{"compound": "NbPtTi2", "space_group": "Fm-3m, cubic", "method": "optB86b-vdW", "mean atomic volume [Å3/atom]": 15.8}
{"compound": "GaTa3", "space_group": "Pmmn, orthorhombic", "method": "PET-OMAD-S (machine-learned potential)", "mean atomic volume [Å3/atom]": 17.0}
{"compound": "LaZnGe", "space_group": "P6/mmm", "method": "MACE-MPA-0 (machine-learned potential)", "mean atomic volume [Å3/atom]": 24.1}
{"compound": "BiCa3H3Sb2Zn3", "space_group": "R3, rhombohedral", "method": "LDA", "mean atomic volume [Å3/atom]": 18.7}
{"compound": "Ca3CdO4", "space_group": "Pmmm, orthorhombic", "system": "(001)-plane biaxial strain: -1%", "method": "PET-OMAD-S+D3(BJ) (machine-learned potential)", "mean atomic volume [Å3/atom]": 12.8}
{"compound": "PtAg5", "space_group": "Cmmm", "method": "HSEsol", "mean atomic volume [Å3/atom]": 16.4}
{"compound": "MoSi2-type Ti2Zn", "space_group": "I4/mmm", "method": "SevenNet-l3i5 (machine-learned potential)", "mean atomic volume [Å3/atom]": 16.3}
{"compound": "Ir2NiPt", "space_group": "I-4m2, tetragonal", "system": "(001)-plane biaxial strain: +1.5%", "method": "PET-OMat-S (machine-learned potential)", "mean atomic volume [Å3/atom]": 14.1}
{"compound": "Mo4W", "space_group": "C2/m, monoclinic", "method": "EAM (force field)", "mean atomic volume [Å3/atom]": 15.7}
{"compound": "AgAl", "space_group": "Cmcm, orthorhombic", "method": "GGA-PBEsol", "mean atomic volume [Å3/atom]": 16.5, "experiment": "AgAl (R-3m): volume = 17.18 Å³/atom (diffraction)"}
{"compound": "NaTe", "space_group": "P-1", "method": "r²SCAN", "mean atomic volume [Å3/atom]": 35.6}
{"compound": "CdSn", "space_group": "Pm-3m, cubic", "method": "r2SCAN+SOC", "mean atomic volume [Å3/atom]": 25.2}
{"compound": "K4H3F", "space_group": "I4/mmm", "system": "at 3 GPa", "method": "r2SCAN+D3(BJ)", "mean atomic volume [Å3/atom]": 18.4}
{"compound": "L21 AlFe2Nb", "method": "vdW-DF", "mean atomic volume [Å3/atom]": 13.4}
{"compound": "Tc2As3P5", "space_group": "P1", "method": "GGA-PBEsol", "mean atomic volume [Å3/atom]": 16.9}
{"compound": "Ba2Rh2Zn", "space_group": "R-3m, rhombohedral", "method": "r²SCAN", "mean atomic volume [Å3/atom]": 33.2}
{"compound": "HfO4Sn", "space_group": "Cmmm, orthorhombic", "system": "under 5 GPa", "method": "TM", "mean atomic volume [Å3/atom]": 12.1}
{"compound": "Sn3Ge3S2Se2Te2", "space_group": "Cm", "method": "SG4", "mean atomic volume [Å3/atom]": 24.4}
{"compound": "Mg2SeTe", "space_group": "P3m1", "method": "PBE0+SOC", "mean atomic volume [Å3/atom]": 29.9}
{"compound": "La6OSSc2", "space_group": "Fm-3m, cubic", "method": "LDA", "mean atomic volume [Å3/atom]": 28.2}
{"compound": "CdO2Rb2", "space_group": "I4/mmm, tetragonal", "method": "PBEsol+D3", "mean atomic volume [Å3/atom]": 22.7}
{"compound": "Hf2NbZn", "space_group": "P4/mmm, tetragonal", "method": "MS-B86bl", "mean atomic volume [Å3/atom]": 18.8}
{"compound": "CaLaO6TaZn", "space_group": "Cm, monoclinic", "method": "r²SCAN", "mean atomic volume [Å3/atom]": 12.5}
{"compound": "AlCo2Hf", "space_group": "I4/mmm, tetragonal", "method": "MACE-MPA-0 (machine-learned potential)", "mean atomic volume [Å3/atom]": 13.5}